First-principles data

Formula; Symmetry; Theory; Bulk modulus K [GPa]; lab value
CoRu2; P-3m1; r2SCAN meta-GGA; 281; -
thulium(II) telluride; P6_3/mmc; r2SCAN meta-GGA; 69; TmTe (Fm-3m): bulk modulus = 46.5 GPa (298 K)
zinc beryllium nitride Zn2BeN2; P6_3/mmc; r2SCAN meta-GGA; 168; -
Fe3In intermetallic; Pm-3m; r2SCAN meta-GGA; 132; -
Nb5Fe3 intermetallic; Im-3m; r2SCAN meta-GGA; 159; -
rocksalt manganese mononitride; -; r2SCAN meta-GGA; 204; MnN (I4/mmm): bulk modulus = 173 GPa (powder, X-ray diffraction in a diamond anvil cell)
FeRuRhSn; F-43m; r2SCAN meta-GGA; 205; -
Be6P3N; Ia-3; r2SCAN meta-GGA; 111; -
zirconium osmium iridium antimonide Zr2OsIrSb; P3m1; r2SCAN meta-GGA; 176; -
CrMo2O6; Pnnm; r²SCAN+U; 237; -
CsRb2In6; Imma; r2SCAN meta-GGA; 20; -
scandium gallium aluminum oxide ScGaAl2O6; Pna2_1; r2SCAN meta-GGA; 174; -
titanium vanadium fluoride TiVF6; Fm-3m; r2SCAN meta-GGA; 101; -
Cd3In2S6; R3; r²SCAN+rVV10; 37; -
CuAu2O4; Fddd; r2SCAN meta-GGA; 103; -
LiAlBPN4; I-4; r2SCAN meta-GGA; 236; -